Simulation summary

r2SCAN gives Ba₃Fe₂O₅Te (P4/mmm) an average Ba Bader charge of 1.49 e, an average Fe Bader charge of 1.70 e, an average O Bader charge of -1.31 e and an average Te Bader charge of -1.33 e. r2SCAN+U gives cerium phosphate (P2₁/c) (remark: One compound that might be among its lowest competing phases, Ce16O27 (from the Materials Project, space group P1, with 86 atoms in its primitive cell), went uncalculated, so the energy above the hull may be too low) an E_hull of 0.0 meV per atom. r2SCAN shifted to the HSE06 gap predicts that AgAuSe₄ (P2/c) has a long-wavelength limit of the optical refractive index n∞ of 3.77, a high-frequency relative permittivity of 14.2, a refractive index n (λ = 589 nm) of 3.54, an optical birefringence (λ → ∞) of 0.716, a Δn at 589 nm of 1.288 and a lowest photon energy with direct absorption coefficient α_dir ≥ 1 μm⁻¹ of 1.34 eV. r2SCAN gives Sc₄Mg₃ (I4/mmm) a Sc 3d orbital occupancy per atom of 2.0 and a band center ε_3d − EF of occupied Sc states of -0.89 eV. r2SCAN+U+rVV10 predicts that TlCu₂MoCl₈ (P1̄) has a magnitude of the Cu spin magnetic moment with spin-orbit coupling of 0.33 μ_B and a magnitude of the Mo spin magnetic moment with spin-orbit coupling of 1.46 μ_B. r2SCAN gives NiPt2 (Immm) a Re(ε) at 633 nm of -18 and an imaginary part of the dielectric constant at a wavelength of 633 nm of 26. r2SCAN+rVV10 predicts that BaAgInTe₃ (P2₁/m) has an Ag 4d orbital occupancy per atom of 9.9, an occupied Ag 4d band center relative to the valence band maximum of -4.01 eV, a Ba 5p orbital occupancy per atom of 6.0, an occupied Ba 5p band center relative to the valence band maximum of -13.47 eV, an In 5s orbital occupancy per atom of 1.1 and an occupied In 5s band center relative to the valence band maximum of -6.20 eV. r2SCAN gives ZrTi2Al (P4/mmm) a Zr 4d partial density of states at the Fermi level per eV per Zr atom of 0.66, a Ti 3d partial density of states at the Fermi level per eV per Ti atom of 0.61 and an Al 3p partial density of states at the Fermi level per eV per Al atom of 0.15. HSE06 gives Na₅ReO₆ (C2/m) a theoretical E_gap of 3.74 eV. r2SCAN+rVV10 shifted to the HSE06 gap gives CaSn₄Te₅ (I4/mmm) a no(589 nm) of 2.90 and an index of refraction for c-polarized light (589 nm) of 4.97. r2SCAN predicts that Ta₁₄NbSn (Cmmm) has a Sn 5p orbital occupancy per atom of 3.0 and a band center ε_5p − EF of occupied Sn states of -3.60 eV. r2SCAN+rVV10 gives TlCdPS₄ (P2₁/m) an average QTAIM atomic volume of Tl of 29.5 Å³, an average QTAIM atomic volume of Cd of 16.8 Å³, an average QTAIM atomic volume of P of 9.8 Å³ and an average QTAIM atomic volume of S of 26.9 Å³. r2SCAN predicts that Sr₄Al₃Si (Pmm2) has a principal component of the electric field gradient at the silicon site of 1.13 ×10²¹ V/m² and a (Vxx − Vyy)/Vzz at the Si site of 0.61. r2SCAN predicts that Mg3In2 (R-3m) has an In 5s orbital occupancy per atom of 1.5, a band center ε_5s − EF of occupied In states of -5.11 eV, an In 5p orbital occupancy per atom of 2.7 and a band center ε_5p − EF of occupied In states of -2.95 eV. r2SCAN+rVV10 predicts that Ba₂ScMg₂Bi₄ (C2/m) has an ωp of 2.30 eV, a root-mean-square Fermi velocity of 6.53 ×10⁵ m/s, an interconnect figure of merit ρλ of 65.5 ×10⁻¹⁶ Ω m², an ωp,min of 0.84 eV, a maximum plasma energy ħω_p of 3.75 eV and a resistivity–mean free path product along the best axis of 26.4 ×10⁻¹⁶ Ω m². r2SCAN+rVV10 gives C₁₄H₁₅N₃O₄ (P1̄) a formation energy from the elements of -0.23 eV per atom. r2SCAN+rVV10 gives Fr₂TaOCl₅ (I4mm) an E_hull of 0.0 meV per atom, a D_calc of 5.03 g/cm^3 and a formation enthalpy with spin-orbit coupling of -2.213 eV per atom. r2SCAN+rVV10 gives C₈H₁₀ (P2₁/c) a bulk modulus of 10 GPa. r2SCAN predicts that VMoRh₆ (P6̄m2) has a reflectivity (450 nm) of 74 %, a reflectivity (550 nm) of 73 %, a reflectivity (633 nm) of 69 % and a reflectivity (650 nm) of 68 %. r2SCAN gives Hf3PtN (Cmcm) an electronic density of states N(EF) with SO coupling of 0.42 per eV per atom and a SOC-corrected cohesive energy of 6.97 eV per atom. r2SCAN gives CuPtTeO₆ (C2/c) a G of 50.4 GPa, a Young's modulus of 134 GPa, a Poisson's ratio of 0.33, a D_calc of 7.87 g/cm^3, a hydrostatic bulk modulus of 106 GPa and an elastic anisotropy index Aᵁ of 3.6. r2SCAN gives Sr₂Pd₃O₈ (R3̄m) a pressure derivative of the band gap of -3.8 meV/GPa, a theoretical change in band gap per unit volumetric strain of 0.45 eV, a theoretical volume deformation potential of the minimum direct band gap of -0.07 eV and a hydrostatic bulk modulus of 119 GPa. r2SCAN gives YFeB₁₄ (Imma) an average Y Bader charge of 1.81 e, an average Fe Bader charge of 0.87 e and an average B Bader charge of -0.19 e. HSE06 gives holmium chromate (I4₁22) (remark: 4f levels left out) a theoretical direct band gap of 2.33 eV. r2SCAN+rVV10 predicts that CaUI₆ (C2/c) has a formation energy from the elements of -1.36 eV per atom. r2SCAN gives ErNi₁₀Si₂ (P4/nmm) a bare Drude plasma energy of 3.02 eV, a minimum Drude plasma frequency over polarization directions of 2.75 eV, a lowest plasmon energy of 15.90 eV, a localized surface plasmon resonance quality factor −ε1/ε2 at 633 nm of 0.24, a solar absorptance at zero transmittance of 36 % and a luminous transmittance T_lum for a 10 nm thin film of 20 %. r2SCAN+rVV10 gives C₈H₂₀Cl₂N₂O₃Pt (P1̄) a formation energy from the elements of -0.39 eV per atom. r2SCAN+rVV10 predicts that Cs3SmP2S8 (P21/c) (remark: 4f levels left out) has a pressure derivative of the band gap of -52.2 meV/GPa, a theoretical change in band gap per unit volumetric strain of 1.12 eV, a theoretical volume deformation potential of the minimum direct band gap of 1.13 eV and a hydrostatic bulk modulus of 21.5 GPa. HSE06 predicts that KSr₂NpCl₈ (Pmmm) has a theoretical direct band gap of 3.86 eV. r2SCAN predicts that CaLaAg₄Si₄ (P4/mmm) has a reflectivity (450 nm) of 45 %, a reflectivity (550 nm) of 43 %, a reflectivity (633 nm) of 47 % and a reflectivity (650 nm) of 47 %. r2SCAN+rVV10 gives KBiZnSe₃ (P2₁/m) an average QTAIM atomic volume of K of 21.5 Å³, an average QTAIM atomic volume of Bi of 23.6 Å³, an average QTAIM atomic volume of Zn of 14.2 Å³ and an average QTAIM atomic volume of Se of 36.4 Å³. r2SCAN+U predicts that double perovskite Ca₂CoTeO₆ has a magnitude of CQ(Co) of 95.4 MHz, a highest zero-field quadrupole resonance frequency of the Co nuclei of 20.4 MHz, a principal component of the electric field gradient at the tellurium site of -1.28 ×10²¹ V/m² and a (Vxx − Vyy)/Vzz at the Te site of 0.53.